Computed values

At the r2SCAN level, tetragonal Pb2Pd2Sr (P4/nmm) (at the lattice parameters of SrPd2Sn2) shows a density of states within about 0.2 eV of the Fermi level of 0.493 states/eV per atom.
At the CHGNet 0.3.0 (machine-learned potential) level, hexagonal AsC2SnTa4 (P-6m2) ((0001) biaxial strain, ε = +1.6%) shows a volume of 15 Å³ per atom.
According to r2SCAN, triclinic AgBiS (P1) has a formation energy of -0.1 eV per atom.
In experiments on unstrained Ni3Se4 (C2/m), the band gap is 0 eV (metallic, no gap). According to PBEsol+DMFT, trüstedtite (trinickel tetraselenide) (biaxially strained by +1.5% in the (001) plane, cell otherwise fixed) has a computed band gap of 0.0 eV.